Computed values

tetragonal Ti3Co4 in I4/mmm, No. 139 by PBEsol+SOC → net magnetization 0.7 μ_B/atom
trigonal B3Sb2As in P3m1, No. 156 by HSE12 → conduction-band effective mass 0.29 mₑ
rhombohedral BaPdC2O6 in R-3m, No. 166 by MACE-MPA-0 (machine-learned potential) → lowest zone-center optical phonon frequency (negative if imaginary) -105.8 cm-1
tetragonal Na2CdGeS4 in I-42m, No. 121 by AM05 → E_f -0.7 eV atom⁻¹
monoclinic Ca4H6BrCl in C2/m, No. 12, +3% [010] uniaxial strain by SevenNet-0 (machine-learned potential) → energy relative to the unstrained structure 1.616 meV atom⁻¹, uniaxial stress (+ tensile, − compressive) 1.091 GPa
trigonal HfTa5C3Ge3 in P3m1, No. 156 by MACE-MPA-0 (machine-learned potential) → cell volume per atom 17 Å3/atom
orthorhombic Pd2AgCu3 in Fddd, No. 70 by r2SCAN+D3(BJ) → average DOS within approximately ±0.4 eV of the Fermi level 0.332 states/eV per atom, energy relative to the I4/mmm phase 32.66 meV atom⁻¹
Fe3Ni2 in P-3m1 by PBEsol → cell volume per atom 12 Å3/atom
HfV2C2 in C2/m, C2/m order by v2-sregTM → calculated energy band gap 0.0 eV
tetragonal BaMnSb in P4/nmm, No. 129 by PBEsol+DMFT (remark: not the ground state) → maximum dynamically screened moment of a d shell in the paramagnetic state 3.647 μB, max. d-shell μ_inst 3.731 μB
stannite-type Cu2CdSnTe4, +2.4% equibiaxial strain in (110) by BEEF-vdW → energy relative to the unstrained structure 7.723 meV atom⁻¹, average in-plane normal stress (+ tensile, − compressive) 1.615 GPa
NbMo7 in P4/mmm by LDA → average DOS within approximately ±0.2 eV of the Fermi level 0.556 states/eV per atom
monoclinic Cu2HgSnTe4 in C2, No. 5 by SevenNet-l3i5 (machine-learned potential) → configurational energy (I-42m ordering taken as zero) 4.299 meV atom⁻¹
NaYIn2Cl6 in R3 by HSE06 (remark: doubtful) → conduction-band effective mass 0.69 mₑ
rhombohedral Na4BaAs2 in R-3m, No. 166, +1% equibiaxial strain in (10-10) by r²SCAN → conduction-band effective mass 0.13 mₑ
Rb2BaSn2Se4 in C2/m by PET-OMat-S (machine-learned potential) → bulk modulus B 17 GPa
tetragonal PbCdSn2S4 in I4/mmm, No. 139 by AM05 → E_f -0.5 eV atom⁻¹
Mo2CoPtAl8 in R3, -1.5% biaxial strain in the (10-10) plane by MVS → average DOS within approximately ±0.4 eV of the Fermi level 0.345 states/eV per atom
Cd3HfSe2Br6 in P21/c, on the lattice of Hg3HfSe2Br6 by PBEsol (remark: doubtful) → conduction-band effective mass 0.76 mₑ
triclinic C48H26N20 in P-1, No. 2, P = 3 GPa by r2SCAN+D3(BJ) (remark: doubtful: the cell isn't fully relaxed) → cell volume per atom 9 Å3/atom; vs measured: C48H26N20 (P-1) at ambient pressure: volume 10.90 Å³/atom (200 K, diffraction)
tetragonal In5Sn3 in P4/mmm, No. 123 by PBEsol (remark: without LO-TO splitting) → highest Γ-point phonon frequency 113 cm-1
tetragonal MnRh2In in P4/mmm, No. 123 by rMS-RPBEl → average DOS within approximately ±0.2 eV of the Fermi level 0.639 states/eV per atom, Fermi-surface average of v_F 2.871 10⁵ m/s, spin polarization ratio near the Fermi energy 63.54 %, largest on-site spin moment 3.901 μB
NbMoSe4 in Pmma by r²SCAN (remark: doubtful: it includes the strain energy of another functional's geometry) → configurational energy (Pmmn ordering taken as zero) 0.561 meV atom⁻¹
tetragonal MgC2 in I4/mmm, No. 139 by PET-OMAD-S (machine-learned potential) → cell volume per atom 12 Å3/atom